crystal, space group, system, theory, remark, result, measured
LiTaO3, P4/mbm, -, r²SCAN, -, direction-averaged hole mass m_h (harmonic mean) 1.728 m_e, -
AgCuCl₂, "P3m1, no. 156", -, SevenNet-l3i5+D3(BJ) (machine-learned potential), without LO-TO splitting, highest optical phonon frequency at Γ 268 cm⁻¹, -
SiSSe, "P3m1, no. 156", under +1.5% shear between [11̄00] and [0001], r²SCAN0, -, theoretical smallest valence-to-conduction band gap at the same k-point 3.128 eV, -
TiSnSe4, Pmc21, -, r²SCAN, -, theoretical VBM–CBM gap 0.00 eV, -
SnPtS₂Te₂, -, two-dimensional (2D) nanosheet, DFT-LDA, doubtful, work function φ 4.48 eV, -
AlN, "P6₃/mmc, no. 194", starting prototype: NiAs, GGA-PBE, -, relative energy E_rel (reference: P63/mmc structure) 215.5 meV/atom, -
Mg₂ZnO₃, "P3̄m1, no. 164", under uniaxial strain of -3.6% in the [0001] direction, rigid-ion Morse (force field), -, E(ε) − E(0) 10.32 meV/atom; uniaxial normal stress (compression negative) -9.563 GPa, -
KLaSn₂O₆, "Pmm2, no. 25", -, MACE-MPA-0 (machine-learned potential), -, E_form -2.27 eV per atom, -
AlSbO2Se2, Cmmm, -, HSE03, -, theoretical VBM–CBM gap 0.00 eV, -
BiPO₄, "Cmmm, no. 65", -, PET-MAD-S 1.6 (machine-learned potential), -, mean atomic volume 11.6 Å³/atom, BiPO4 (P21/m): volume = 13.44 Å³/atom (diffraction)
In₄Se₃S, "P3m1, no. 156", -, PET-OMat-S+D3(BJ) (machine-learned potential), without LO-TO splitting, highest optical phonon frequency at Γ 256 cm⁻¹, -
LuVCd, "I4mm, no. 107", keeping the ScVCd lattice, AM05, -, D(E) averaged from about 0.2 eV below to about 0.2 eV above E_F 0.672 states/eV per atom; mean Fermi velocity ⟨v_F⟩ 3.426 10⁵ m/s, -
W3MoSe5Te3, P3m1, +1.5% shear strain between [11-20] and [0001], rev-vdW-DF2, -, E(ε) − E(0) 0.277 meV/atom; tangential stress 0.267 GPa, -
Ti₃Hf₂C₂N₃, "R3m, no. 160", -, PET-OMat-S (machine-learned potential), -, E_form -1.43 eV per atom, -
WVO₄, "Cmmm, no. 65", -, revTPSS, -, net spin moment 0.36 Bohr magnetons per atom, -
MnFe₂Pd₃, "Pmmm, no. 47", -, GGA-PBEsol, -, mean atomic volume 13.6 Å³/atom, -
Ge₃Bi₂Te₆, "R3m, no. 160", +1% (0001) biaxial strain, MS2, -, D(E) averaged from about 0.4 eV below to about 0.4 eV above E_F 0.223 states/eV per atom, -
MgZn₃S₄, "Pmc2₁, no. 26", -, SevenNet-l3i5+D3(BJ) (machine-learned potential), -, E_form -1.02 eV per atom, -
TiSiO4, Cmmm, +0.8% biaxial strain in the (010) plane, rigid-ion Morse (force field), -, lowest optical-branch frequency at the BZ center (negative for an imaginary mode) -77.29 cm⁻¹, -
La2NiSnO6, P21/c, spins ferromagnetic, r²SCAN+rVV10, -, E_form -2.77 eV per atom, -
NaTl-type LiIn, -, -, r²SCAN, -, a-axis length 6.818 angstrom; calculated density 5.103 g/cc; nearest-neighbor distance averaged over all atoms 2.952 angstrom; minimum nearest-neighbour distance for In 2.952 angstrom, "a = 6.8 Å (B32), density = 5.158 g/cm³ (single crystal, 293 K)"
Pb2SnZrO6, Fm-3m, -, r²SCAN, -, mean atomic volume 13.9 Å³/atom, -
PdTe2, P-3m1, +0.8% biaxial strain in the (0001) plane, GGA-PBEsol, -, D(E) averaged from about 0.2 eV below to about 0.2 eV above E_F 0.467 states/eV per atom; mean Fermi velocity ⟨v_F⟩ 6.999 10⁵ m/s; E(ε) − E(0) 1.185 meV/atom; mean in-plane normal stress in the tension-positive convention 1.002 GPa, -
IrGe, "Pnma, no. 62", -0.5% (001) biaxial strain, optB88-vdW, -, mean atomic volume 16.3 Å³/atom, unstrained IrGe (Pnma): volume = 15.37 Å³/atom (diffraction)
CrTe₂, -, "two-dimensional (2D) nanosheet, uniaxial strain ε_xx = +0.8%, x ∥ shortest lattice vector", GGA-PBEsol, -, nearest-neighbor distance averaged over all atoms 2.656 angstrom; thickness excluding van der Waals radii 3.287 angstrom; shortest bond length from Te to its first coordination sphere 2.656 angstrom; distance from tellurium to the furthest atom in its first coordination sphere 2.661 angstrom; in-plane transverse strain -0.303 %, -
WTaGeSi3, Cm, -, r²SCAN, -, Ta-site bond length averaged over the 10 nearest neighbours 2.694 angstrom, -
BaAlSiH, "P3m1, no. 156", +0.5% (0001) biaxial strain, GGA-PBE, -, mean atomic volume 21.3 Å³/atom, -
K₂BiPb₃, "R3̄m, no. 166", -, revPBE, -, mean atomic volume 38.6 Å³/atom, -
L10 TiGa, -, +2.4% (001) biaxial strain, WC, -, D(E) averaged from about 0.2 eV below to about 0.2 eV above E_F 0.743 states/eV per atom; mean Fermi velocity ⟨v_F⟩ 4.094 10⁵ m/s, -
fluorite-type MgF2, Fm-3m, at 4 GPa, r²SCAN, -, mean atomic volume 9.6 Å³/atom, MgF2 (P42/mnm) at ambient pressure: volume = 10.87 Å³/atom (diffraction)
NaSmS2, P4/mmm, "-2.4% biaxial strain in the (001) plane, other dimensions held", GGA-PBE, -, net spin moment 1.25 Bohr magnetons per atom, -
TaSi3C4, P3m1, -, rev-vdW-DF2, -, D(E) averaged from about 0.2 eV below to about 0.2 eV above E_F 0.310 states/eV per atom, -